DFT results

Calculations on orthorhombic NbMoB₂ [No. 38] with DFT (r2SCAN) yield a D_calc of 8.062 g/cc, a mean nearest-neighbour distance of 2.112 Å, an a of 3.121 Å, a unit cell dimension b of 3.228 Å, a cell parameter along the c axis of 8.607 Å and an average nearest-neighbor distance at the 6-coordinate Nb site of 2.382 Å.
With rVV10, we obtain for trigonal NbPt₃S₃Se₅ [No. 156] an electronic DOS in a window of about ±0.4 eV centered on the Fermi energy of 0.353 states/eV per atom, a Voigt–Reuss–Hill shear modulus of 27.99 GPa, an E_VRH of 70.18 GPa, an elastic constant C11 of 146.8 GPa, an elastic constant C12 of 45.28 GPa and an elastic constant C13 of 27.61 GPa.
Calculations on hexagonal Mo₄GaPbC₂ [No. 187] with PET-MAD-S 1.6 (machine-learned potential) yield a Voigt–Reuss–Hill shear modulus of 59.63 GPa, an E_VRH of 161.4 GPa, an elastic constant C11 of 302.6 GPa, an elastic constant C12 of 155.4 GPa, an elastic constant C13 of 128.1 GPa and an elastic constant C33 of 238.8 GPa.
With PET-OMat-S (machine-learned potential), we obtain for Hf3Si2 [P4/mbm] a lowest q = 0 optical phonon frequency ν_opt (minus sign if imaginary) of 98.20 cm^-1.
Calculations on ZnSnAs2 [Cm] with DFT (PBEsol) (remark: doubtful: it relaxed to a cell whose proportions differ from the given one's by over 8%) yield an electronic DOS in a window of about ±0.2 eV centered on the Fermi energy of 0.071 states/eV per atom.
With PET-OMat-S (machine-learned potential), we obtain for orthorhombic LaCu₂AsP [No. 65] a V/N of 18 Å^3/atom.
With DFT (PBEsol), we obtain for tetragonal La₂PdZnP₂O₂ [No. 115] an electronic DOS in a window of about ±0.2 eV centered on the Fermi energy of 0.443 states/eV per atom.
Calculations on coesite (SiO2) [C2/c] with Vashishta (force field) yield a V/N of 12 Å^3/atom. Measurements on it find a volume of 11.39 Å³/atom (diffraction).
With DFT (r2SCAN), we obtain for trigonal CoNiCuAl₂ [No. 156] an a of 3.924 Å, a cell parameter along the c axis of 4.854 Å, a D_calc of 6.031 g/cc, a mean nearest-neighbour distance of 2.378 Å, a distance from copper to the closest atom in its first coordination shell of 2.416 Å and a maximum first-shell bond length around copper of 2.790 Å.
Calculations on tetragonal TiZrCN [No. 123] with PET-OMAD-S (machine-learned potential) yield an elastic constant C44 of 128.1 GPa, an isotropic Poisson ratio (VRH) of 0.223, an aggregate compressional wave velocity V_P of 8.465 km s⁻¹, a transverse sound velocity v_t of the polycrystalline aggregate of 5.057 km s⁻¹ and an elastic-constant Debye temperature T_D of 749.7 K. Experimentally, TiZrCN (alloy, Fm-3m) has a Poisson's ratio of 0.21 (sound velocity).
With DFT (r2SCAN), we obtain for rhombohedral LiRhS₂ [No. 166] a hole effective mass m_h* harmonically averaged over directions of 1.572 mₑ.
With DFT (PBEsol), we obtain for a two-dimensional (2D) nanosheet of Bi₂O₂ClBr (+1% in-plane biaxial strain) an E_strained − E_unstrained of 1.878 meV/atom and a mean normal membrane stress (tension positive) of 1.252 N/m.
With HLE16, we obtain for triclinic C₂H₆N₁₀O₂ [No. 2] (pressurized to 4.5 GPa) a calculated energy band gap of 3.3 eV.
Calculations on Kr [P63/mmc] with r²SCAN+D3(BJ) yield a V/N of 46 Å^3/atom.
With MS2, we obtain for AlVO4 [I41/amd] a hole effective mass m_h* harmonically averaged over directions of 1.406 mₑ.
Calculations on trigonal SrZn₂Te₃ [No. 164] with DFT (PBEsol) yield an elastic constant C33 of 90.50 GPa, an elastic constant C44 of 24.21 GPa, an isotropic Poisson ratio (VRH) of 0.322, an aggregate compressional wave velocity V_P of 3.558 km s⁻¹, a transverse sound velocity v_t of the polycrystalline aggregate of 1.823 km s⁻¹ and an elastic-constant Debye temperature T_D of 203.1 K.
With hybrid DFT (HSE06), we obtain for SnGeIn4Se8 [R3m] a calculated energy band gap of 0.0 eV.
Calculations on tetragonal HfTi₅Sn₄ [No. 83] with HSE03 yield an electronic DOS in a window of about ±0.2 eV centered on the Fermi energy of 0.685 states/eV per atom.
With DFT (PBEsol), we obtain for triclinic CuAgCdGeSe₂Te₂ [No. 1] (+1% strain applied along the [010] axis) an E_strained − E_unstrained of 0.232 meV/atom and a uniaxial tensile stress (negative in compression) of 0.300 GPa.
Calculations on monoclinic Sr₂InBiO₂Te₃ [No. 8] with r²SCAN+rVV10 (remark: doubtful: it includes the strain energy of another functional's geometry) yield a ΔH_f of -1.6 eV atom⁻¹.
Calculations on monoclinic Mg₃CdZn₂S₆ [No. 8] with GW (G0W0@r²SCAN) yield a calculated energy band gap of 4.1 eV.
With DFT (r2SCAN), we obtain for orthorhombic Zn₂Hg₂SSe₂Te [No. 38] (in the Zn₂Cd₂SSe₂Te lattice) a strong optical absorption onset E_onset at 10 μm⁻¹ of 2.090 eV, a reflectance R at λ = 589 nm of 29.55 %, a 589 nm refractive index of 3.305, an extinction coefficient at 589 nm of 0.484, a 193 nm refractive index of 2.005 and an extinction coefficient at 193 nm of 1.770.
Calculations on monoclinic MnCoLiAu₆ [No. 8] with DFT (PBEsol) yield a ΔH_f of 0.0 eV atom⁻¹.
With PET-MAD-S 1.6 (machine-learned potential), we obtain for Hg2SnSiAs4 [I-42m] (remark: without LO-TO splitting) a highest optical phonon frequency at Γ of 368 cm^-1.
With PET-OMat-S (machine-learned potential), we obtain for HfTa2NbC3 [R3m] a ΔH_f of -0.6 eV atom⁻¹.
Calculations on orthorhombic Co₄Ni [No. 71] (-0.8% isotropic strain within the (100) plane) with DFT (PBEsol) yield a total magnetic moment per atom of 1.4 μ_B/atom.
Calculations on tetragonal MoCuAl₂ [No. 123] (-2.4% isotropic strain within the (100) plane) with DFT (r2SCAN) yield a reflectance R at λ = 589 nm of 43.86 %, a 589 nm refractive index of 3.261, an extinction coefficient at 589 nm of 2.253, a 193 nm refractive index of 2.466 and an extinction coefficient at 193 nm of 2.415.
Calculations on cubic NbRuCoGa [No. 216] with DFT-LDA (remark: doubtful: it includes the strain energy of another functional's geometry) yield a ΔH_f of -0.3 eV atom⁻¹.
Calculations on tetragonal Fe₂CdSi [No. 123] with DFT (PBEsol) yield a V/N of 13 Å^3/atom.
With DFT (PBEsol), we obtain for orthorhombic Rb₂SnSb₂ [No. 72] a V/N of 42 Å^3/atom.
Calculations on tetragonal PrMnSi [No. 129] with r²SCAN-L (remark: 4f moments left out) yield an electronic DOS in a window of about ±0.2 eV centered on the Fermi energy of 0.772 states/eV per atom, a spin polarization near the Fermi level of -73.80 % and a maximum site-projected spin moment of 2.025 μ_B. When PrMnSi (Pmmn) is measured, the ordered moment is 2.86 μB (for Mn, 2 K, neutron powder diffraction).
With PET-OMAD-S (machine-learned potential), we obtain for tetragonal Zr₄PtGa [No. 97] a bulk modulus B_0 of 116 GPa.